Computed values

Q: What does PET-OMAD-S (machine-learned potential) give for ordered Si₀.₅Ge₀.₅ (P3̄m1)?
A: The cell volume per atom is 21.3 Å3/atom.

Task: estimate the r2SCAN+D3(BJ) result for a Cl substitutional on Se (Cl(Se)) (site 2 of 4) in Mo1 Se4 Ta1 (P3̄m1) (substituted fraction x = 1/24).
Answer: lattice constant a 3.369 angstrom, unit-cell parameter c 25.86 angstrom, ⟨d⟩ from the doped site to its 3 NNs 2.534 angstrom and ΔV_atom/V_atom -0.585 %

Q: What does PBE give for a film, in (100) orientation, of tricopper silicide (~7 Å thick, outermost Cu replaced by Ag)?
A: The density of electronic states g(E) within roughly 0.2 eV on either side of the Fermi level is 0.357 states/eV per atom.

Q: What does PBE+D3(BJ) give for a sheet of HfNBr (Pmmn) (1 layer)?
A: The ⟨dNN⟩ is 2.328 angstrom, the vertical height h between the lowest and highest atoms is 5.889 angstrom, the lattice constant a is 3.553 angstrom and the b-axis length is 4.101 angstrom.

Task: estimate the r2SCAN result for a neutral Mg vacancy in MgZnO2 (R-3m) (64-atom cell) (remark: doubtful).
Answer: total magnetization of the cell 2 μ_B

Q: What does r2SCAN give for a (001) slab of Ge2 O6 Ti1 (C2) (5.8 Å slab)?
A: The electron affinity is 4.77 eV.

Q: What does rev-vdW-DF2 give for a (001) slab of TiSi2-type titanium digermanide (10.9 Å slab) (remark: doubtful: it includes the strain energy of another functional's geometry)?
A: The surface formation energy is 1.75 J m-2.

Task: estimate the PBEsol result for KYCdN2 (P-4m2).
Answer: Voigt–Reuss–Hill shear modulus 19.80 GPa, Young's modulus E in the Hill approximation 51.59 GPa, elastic modulus C11 104.1 GPa, elastic modulus C12 61.19 GPa, elastic modulus C13 9.47 GPa and elastic modulus C33 60.49 GPa

Task: estimate the rSCAN result for a Si substitutional on N (Si(N)) (next to 4 Ga) in Al1 As1 Ga2 N2 (P3m1) (substituted fraction x = 1/8) (remark: doubtful: it includes the strain energy of another functional's geometry).
Answer: energy of substitution 1.89 eV

Q: What does LDA give for Cl substituting for B in AlB2-type MnB2 (P6/mmm) (1 in 16) (remark: doubtful: the result may have an error that comes from the set-up or the analysis)?
A: The total magnetization of the cell is 0.414 μ_B.

Q: What does SCAN give for a Cu substitutional on Ni (Cu(Ni)) (next to 2 Ni, 2 Pt and 6 Si) in Ni1 Pt1 Si2 (Pmc2₁) (25% Cu-doped)?
A: The density of electronic states g(E) within roughly 0.4 eV on either side of the Fermi level is 0.302 states/eV per atom.

Task: estimate the PBE result for the (110) surface of MnNiAl2 (P4/mmm) (7.8 Å film).
Answer: density of electronic states g(E) within roughly 0.2 eV on either side of the Fermi level 0.531 states/eV per atom, spin polarization near the Fermi level -17.65 % and highest spin moment of any atom 2.671 μ_B

Task: estimate the LDA result for a two-dimensional structure of ordered GeSe₀.₅Te₀.₅ (P2₁/m) (thickness 1 layer).
Answer: cleavage energy Ecl 0.46 J m-2

Q: What does mBJ give for BiSbS2Te (P2/m)?
A: The theoretical electronic band gap is 1.12 eV.

Q: What does r2SCAN+D3(BJ) give for a neutral Bi vacancy (V(Bi)) (site 3 of 3) in nevskite (bismuth monoselenide) (supercell size: 36 atoms)?
A: The mean outward NN displacement Δr around the defect is 0.131 angstrom and the maximum host-atom displacement Δr_max is 0.211 angstrom.

Q: What does HSE06@PBE give for K1 Na1 Se1 (F4̄3m)?
A: The theoretical electronic band gap is 2.95 eV.

Q: What does PBEsol give for the (11-20) surface of Li2NbBiO6 (R-3) (7.8 Å film)?
A: The theoretical electronic band gap is 1.04 eV.

Q: What does PBE give for a (110) slab of nickel monoaluminide (P2₁3) (9.8 Å slab)?
A: The ⟨dNN⟩ is 2.402 angstrom, the slab thickness between the outermost nuclei is 9.224 angstrom and the shortest interatomic distance is 2.395 angstrom.

Task: estimate the PET-OMAD-S (machine-learned potential) result for a (100) slab of ordered Hf₀.₅Zr₀.₅Au₂ (C2/m) (8.7 Å slab).
Answer: surface formation energy 1.63 J m-2

Task: estimate the PET-OMat-S+D3(BJ) (machine-learned potential) result for a two-dimensional structure of 1T-hafnium(IV) sulfide (4-layer-thick film).
Answer: cleavage energy Ecl 0.43 J m-2

Task: estimate the r2SCAN result for a (110) slab of chalcopyrite BeSnAs₂ (I4̄2d) (4.0 Å slab).
Answer: surface formation energy 0.68 J m-2

Task: estimate the PBE result for a (112̄0) slab of ordered Hg₀.₅Zn₀.₅Se (R3m) (8.5 Å slab).
Answer: surface formation energy 0.16 J m-2

Task: estimate the PBE result for Si substituting for As in In3NAsSb (P3m1) (1 in 4) (remark: doubtful).
Answer: density of electronic states g(E) within roughly 0.4 eV on either side of the Fermi level 0.254 states/eV per atom

Task: estimate the PBEsol result for C1 Hf2 N2 Zr1 (Imm2).
Answer: enthalpy of formation -1.70 eV atom⁻¹

Task: estimate the PBEsol result for Bi1 Fe1 La1 O6 Sc1 (R3) (remark: not the ground state).
Answer: highest spin moment of any atom 3.671 μ_B

Task: estimate the PBE result for β-trisilicon tetranitride.
Answer: enthalpy of formation -1.10 eV atom⁻¹
Measurements on Si3N4 (P63/m) find a formation enthalpy of -828 kJ/mol (powder, 298.15 K, fluorine combustion calorimetry).

Q: What does PW91 give for a (0001) slab of Al3 Cu2 (P3̄m1) (5.0 Å slab)?
A: The work function φ is 4.35 eV.

Q: What does PW91 give for a (110) film of TiSi (about 7 Å thick)?
A: The density of electronic states g(E) within roughly 0.2 eV on either side of the Fermi level is 0.922 states/eV per atom.

Task: estimate the PBE result for a (101) slab of dinickel boride (I4/mcm) (6.4 Å slab).
Answer: work function φ 4.91 eV

Task: estimate the SCAN result for a (110) slab of tetragonal silver gallium disulfide (4.1 Å slab).
Answer: theoretical lowest direct band-gap energy E_dir 3.047 eV
When bulk AgGaS2 (I-42d) is measured, the band gap is 2.65 eV.

Task: estimate the r2SCAN result for a neutral In vacancy (V(In)) in ordered Sc₀.₅In₀.₅N (R3̄m) (supercell size: 28 atoms) (remark: doubtful: the moment doesn't fit the electron count, so bands are partly filled on this k-mesh).
Answer: total magnetization of the cell 2.704 μ_B and highest spin moment of any atom 0.257 μ_B

Q: What does PBEsol give for Co7 Rh3 Ru2 (P321)?
A: The density of electronic states g(E) within roughly 0.4 eV on either side of the Fermi level is 1.375 states/eV per atom, the spin polarization near the Fermi level is 3.49 %, the highest spin moment of any atom is 1.352 μ_B and the ΔE_mix vs. P6̄m2 RhCo₃ and P6̄m2 RhRu₃ is 55.95 meV atom⁻¹.